Simulation summary

TiVPt4 (Pmmm) / DFT-r2SCAN / ρ(300 K) 18.7 μΩ·cm
rhombohedral BeZr6Cl12 (R-3) / DFT-r2SCAN / bulk modulus B_0 27 GPa
monoclinic Sr3Ca2LuAlSn5O18 (P21/m) / r2SCAN with the gap of HSE06, with independent particles / highest principal refractive index n_max (λ → ∞) 1.95 / WDD single-effective-oscillator energy E_o 10.3 eV
3R-molybdenum diselenide / DFT-HSE06 / calculated bandgap energy 1.41 eV; vs experiment: MoSe2 (3-layer polytype, R3m): optical gap 1.51 eV (nanostructure, 2 layers, photoluminescence)
tetragonal Sc2Pt2SnTe (I-42d), (101) surface plane / DFT-r2SCAN / surface energy 1.19 J/m2
tetragonal CaPrCo4P4 (P4/mmm) / DFT-r2SCAN / cell volume per atom 14.7 A^3/atom
AlAsO4 (Cmmm) / DFT-HSE06 / calculated bandgap energy 3.74 eV
monoclinic LuScBr4Cl2 (C2/m), temperature: 300 / r2SCAN+rVV10 / max. principal κ_L (300 K, BTE, r2SCAN) 4.01 W/(m·K) / directionally averaged lattice thermal conductivity κ_l at 300 K for a monoisotopic composition (Peierls–Boltzmann equation, r2SCAN) 2.00 W/(m·K) / four-phonon contribution to the total scattering rate of heat-carrying phonons at 300 K (BTE, r2SCAN) 15.5 % / phonon MFP at 50% of cumulative κ_L at 300 K from the Boltzmann transport equation with r2SCAN 15.7 nm / a-axis lattice thermal conductivity at 300 K (r2SCAN, phonon BTE) 0.71 W/(m·K) / lattice thermal conductivity along the b axis at 300 K (BTE, r2SCAN) 4.01 W/(m·K)
W2ReC3 (R32), (10-11) surface / DFT-r2SCAN / surface energy 4.01 J/m2
tetragonal Ni4Pd5 (I4/mmm) / DFT-r2SCAN / maximum local magnetic moment 0.99 Bohr magnetons / magnetic polarization J 0.49 T / absolute DOS spin polarization at E_F 80 % / FM stabilisation energy against the most favourable competing order 62 meV per magnetic atom
Cu2NiSnO4 (P2/m), temperature: 300 / r2SCAN+U (remark: without scattering by spins) / lattice thermal conductivity along the most conductive direction at 300 K (BTE, r2SCAN+U) 30.98 W/(m·K) / orientation-averaged κ_ph at 300 K with all elements monoisotopic (Boltzmann transport, r2SCAN with a Hubbard U correction) 20.35 W/(m·K) / κ_L along a at 300 K (BTE, r2SCAN+U) 13.10 W/(m·K) / b-axis κ_L at 300 K from the phonon BTE with r2SCAN+U 15.31 W/(m·K) / r²SCAN+U Boltzmann transport lattice thermal conductivity κ_lat along [001] at 300 K 29.25 W/(m·K)
Zn3BeSe4 (I-42m) / DFT-r2SCAN / cell volume per atom 21.2 A^3/atom